Computed values

* MgZnO2 (R-3m): LDA formation energy -2.20 eV/atom
* rutile magnesium fluoride (P4₂/mnm, no. 136), -3% (001) biaxial strain: PBEsol volume 10.5 Å³/atom; vs experimental value: unstrained MgF2 (P42/mnm): volume = 10.73 Å³/atom (diffraction)
* Ge₅Si₈C (R3m, no. 160), -2% (0001) biaxial strain: GFN1-xTB (tight binding) volume 20.6 Å³/atom
* Mn₂Pd₃Ge (P-3m1, no. 164), at 6 GPa: rVV10 volume 14.9 Å³/atom